formula & space group & case & expt. & functional & remark & result \\
\hline
CrN$_{3}$Sr$_{2}$ & P$\bar{1}$ & La-for-Sr substitution (site 1 of 2), site fraction 1/12 & - & r²SCAN & - & calculated widest band gap in the vicinity of the Fermi level 0.935 eV; calculated energy gap between occupied and unoccupied states 0.000 eV \\
AgInS$_{5}$Zn$_{3}$ & P1 & Bi-for-S substitution (site 2 of 10), site fraction 1/20 & - & HSE06 & - & calculated widest band gap in the vicinity of the Fermi level 1.074 eV; calculated energy gap between occupied and unoccupied states 1.074 eV; total magnetization of the cell 1 μB; maximum local spin moment 0.257 μB \\
CsK$_{2}$O$_{8}$P$_{2}$Yb & P$\bar{3}$m1 & N-for-O substitution (site 1 of 2), site fraction 1/16 & - & r²SCAN & 4f levels left out; 4f moments left out & calculated widest band gap in the vicinity of the Fermi level 4.175 eV; calculated energy gap between occupied and unoccupied states 0.000 eV \\
Ga$_{7}$Te$_{10}$ & R32 & - & - & DD-r2SCANH & - & calculated widest band gap in the vicinity of the Fermi level 1.699 eV; calculated energy gap between occupied and unoccupied states 1.699 eV \\
ordered GaTe$_{0.5}$Se$_{0.25}$S$_{0.25}$ & - & neutral vacancy on the Ga sublattice (site 5 of 8) in a sheet, 32-atom supercell & - & r²SCAN & - & calculated widest band gap in the vicinity of the Fermi level 1.526 eV; calculated energy gap between occupied and unoccupied states 0.080 eV \\
AgCu2PS4 & Pmn21 & Pd substituting for Cu, 6.25% Pd & - & HSE06 & doubtful & calculated widest band gap in the vicinity of the Fermi level 1.272 eV \\
Al$_{2}$AsSb & Pm & In-for-Al substitution (site 1 of 6), site fraction 1/12 & - & HSE06 & - & calculated widest band gap in the vicinity of the Fermi level 1.190 eV; calculated energy gap between occupied and unoccupied states 1.190 eV \\
BiK$_{4}$O$_{12}$Ta$_{3}$ & Im$\bar{3}$m & - & - & r²SCAN & - & calculated widest band gap in the vicinity of the Fermi level 1.284 eV; calculated energy gap between occupied and unoccupied states 1.284 eV \\
Ga2TeSe & P63mc & under +0.8% of biaxial strain in the (0001) plane & GaTe0.5Se0.5 (alloy, monoclinic, C2/m): band gap 1.8 eV (nanostructure, photoluminescence) & LDA & - & calculated widest band gap in the vicinity of the Fermi level 0.223 eV; calculated energy gap between occupied and unoccupied states 0.223 eV \\
alpha-GeSe & Pnma & - & band gap 1.16 eV (orthorhombic) & HSE06 & - & calculated widest band gap in the vicinity of the Fermi level 1.342 eV; calculated energy gap between occupied and unoccupied states 1.342 eV \\
FeAs2O & Pmc21 & neutral Cu interstitial, 32-atom cell & - & HSE06 & - & calculated widest band gap in the vicinity of the Fermi level 0.591 eV; calculated energy gap between occupied and unoccupied states 0.397 eV; total magnetization of the cell 1 μB; maximum local spin moment 3.521 μB \\
FeSSe & P2$_{1}$/c & - & - & evGW0@r2SCAN & - & calculated widest band gap in the vicinity of the Fermi level 1.426 eV; calculated energy gap between occupied and unoccupied states 1.426 eV \\
Al$_{5}$Ga$_{2}$InN$_{8}$ & Pmm2 & - & - & DD-r2SCANH & - & calculated widest band gap in the vicinity of the Fermi level 3.826 eV; calculated energy gap between occupied and unoccupied states 3.826 eV \\
In$_{4}$SSe$_{3}$ & - & two-dimensional crystal & - & r2SCAN+D4 & - & calculated widest band gap in the vicinity of the Fermi level 2.062 eV; calculated energy gap between occupied and unoccupied states 2.062 eV \\
Br$_{6}$CrCs$_{2}$K & Fm$\bar{3}$m & - & - & HSE06 & - & calculated widest band gap in the vicinity of the Fermi level 3.123 eV; calculated energy gap between occupied and unoccupied states 3.123 eV; maximum local spin moment 2.977 μB \\
Ba$_{2}$Cl$_{6}$Sr & Immm & Sc-for-Sr substitution, site fraction 1/4 & - & r²SCAN & doubtful: this method may have relaxed the cell to another structure than the given one & calculated widest band gap in the vicinity of the Fermi level 4.302 eV; calculated energy gap between occupied and unoccupied states 0.647 eV \\